Simulation summary

DFT-r2SCAN gives the iron tungsten phosphide FeWP$_2$ (space group P6$_3$/mmc, hexagonal) a lattice constant a of 3.273 Å, a lattice constant c of 11.28 Å, a density of 9.575 g/cm³ and a mean distance to the nearest neighbour of 2.308 Å. DFT-HSE06 predicts that Bi$_2$CN$_2$O$_2$ (space group P$\bar{3}$m1, trigonal) has a lattice constant a of 3.918 Å, a lattice constant c of 8.190 Å, a density of 7.474 g/cm³, a mean distance to the nearest neighbour of 1.823 Å, a shortest distance from N to its first shell of neighbours of 1.226 Å and a longest distance from N to its first shell of neighbours of 1.226 Å. G0W0+BSE gives Pb2AgCuS2F2 (space group P-4m2) a binding energy of the lowest direct exciton of 0.281 eV and an energy of the lowest bright exciton of 1.637 eV. DFT-r2SCAN gives the scandium indium sulfide ScInS$_2$ (space group R3m, rhombohedral) an energy of formation of -1.50 eV per atom. DFT (LDA) predicts that the barium lead sulfide Ba$_2$PbS$_3$ (space group P$\bar{3}$m1, trigonal) has an energy of formation of -1.67 eV per atom. MS0 gives the cesium scandium chloride Cs$_2$ScCl$_5$ (space group P4/mmm, tetragonal) an energy of formation of -2.31 eV per atom. DFT-HSE06 predicts that the lithium strontium selenide Li$_2$SrSe$_2$ (space group P$\bar{3}$m1, trigonal) has a calculated smallest direct gap of 4.116 eV and a hole mass (harmonic mean over directions) of 0.522 m_e. DFT-PBEsol gives Cd5STe4 (space group Imm2) a bulk modulus of 44 GPa. MACE-MPA-0 (machine-learned potential) predicts that TaMoO5 (space group P4/nmm) has a bulk modulus of 93 GPa. DFT-PBEsol gives neptunium (Np) (space group P4/nmm, tetragonal) a volume of 17.7 Å³ per atom. Experimentally, Np (Pnma) has a volume of 19.22 Å³/atom (diffraction). DFT (LDA) predicts that BeZrIrAl intermetallic (space group P4$_2$/mmc, tetragonal) has a density of states within about 0.4 eV of the Fermi level of 0.450 states/eV per atom. DFT-HSE06 predicts that KTiSe2 (space group C2/c) (on the lattice of RbTiSe2) has a largest spin moment on one atom of 0.901 μB. HSEsol gives chalcopyrite zinc tin arsenide (space group I$\bar{4}$2d, tetragonal) (-0.75% isotropic strain within the (001) plane) a calculated smallest direct gap of 0.606 eV. Measurements on unstrained ZnSnAs2 (I-42d) find a band gap of 0.7 eV. DFT-r2SCAN predicts that TiRuAl intermetallic (space group Amm2, orthorhombic) has a volume of 15.3 Å³ per atom. PET-MAD-S 1.6 (machine-learned potential) predicts that the barium tin arsenide BaSnAs (space group P2$_1$/m, monoclinic) has a lowest optical phonon at the zone centre (negative if imaginary) of 31.79 cm⁻¹. DFT-PBEsol predicts that the calcium vanadium oxide CaV$_2$O$_5$ (space group Pmmn, orthorhombic) (remark: not the ground state) has an energy of formation of -2.60 eV per atom. DFT-PBEsol gives the strontium lead zirconium oxide SrPbZr$_3$O$_8$ (space group Cm, monoclinic) an energy of formation of -3.03 eV per atom. MACE-MPA-0 (machine-learned potential) predicts that HfN$_2$SiZr$_4$ (space group P$\bar{6}$m2, hexagonal) (+2.4% isotropic strain within the (0001) plane) has an energy relative to the unstrained cell of 15.49 meV/atom and a mean in-plane stress, positive in tension of 6.147 GPa. DFT-HSE06 predicts that InAl3P4 (space group Amm2) (on the lattice of GaAl3P4) has a mean electron mass of 0.31 electron masses. DFT-r2SCAN predicts that the calcium manganese carbide CaMn$_2$C$_2$ (space group Fddd, orthorhombic) (AFM, alternating (010) planes) has a density of states within about 0.2 eV of the Fermi level of 0.589 states/eV per atom and a largest spin moment on one atom of 1.913 μB. PBE0 predicts that NaCuH2S2 (space group Pm) has a calculated smallest direct gap of 3.689 eV. DFT-HSE06 predicts that TaNb2MoCo8 (space group P3m1) has a calculated band gap of 0.00 eV. SevenNet-0 (machine-learned potential) predicts that SnZn$_3$ intermetallic (space group Pm$\bar{3}$m, cubic) has a volume of 18.6 Å³ per atom. PET-OMat-S+D3(BJ) (machine-learned potential) gives C$_{32}$H$_{34}$N$_2$O$_2$S$_2$ (space group P$\bar{1}$, triclinic) a lowest optical phonon at the zone centre (negative if imaginary) of 36.64 cm⁻¹. DFT (LDA) gives Sr$_3$Al$_2$Sn$_4$ intermetallic (space group C2/m, monoclinic) an energy of formation of -0.59 eV per atom. HSE06+D3(BJ) predicts that InBrF (space group C2/m) has a calculated smallest direct gap of 3.008 eV. PET-OMat-S (machine-learned potential) predicts that AlAsSeZn (space group R3m, rhombohedral) has an elastic constant C44 of 30.73 GPa, a Poisson's ratio (Hill average) of 0.260, a longitudinal speed of sound in a polycrystal of 4.939 km/s, a transverse speed of sound in a polycrystal of 2.813 km/s and an elastic Debye temperature of 324.7 K. PET-OMat-S (machine-learned potential) predicts that Cu$_2$SeSnTe$_3$Zn (space group Ama2, orthorhombic) (remark: without LO-TO splitting) has a top optical phonon of 192 cm⁻¹. B1WC gives ordered Sr$_{0.5}$Ca$_{0.5}$Ni$_2$F$_6$ (space group C2/m, monoclinic) a calculated band gap of 5.00 eV. rev-vdW-DF2 gives the cesium nickel rhodium chloride CsNiRhCl$_6$ (space group P$\bar{3}$1m, trigonal) a calculated band gap of 0.00 eV. PBEsol+D3 gives tellurium (Te) (space group P3$_1$21, trigonal) (+1.2% strain applied along the [0001] axis) (remark: doubtful: it relaxed to a cell whose proportions differ from the given one's by over 8%) a volume of 30.9 Å³ per atom. As measured, unstrained Te (P3121) has a volume of 34.00 Å³/atom (diffraction). DFT-HSE06 gives Au$_5$Cl$_2$PS$_4$ (space group Cm, monoclinic) a calculated smallest direct gap of 2.417 eV.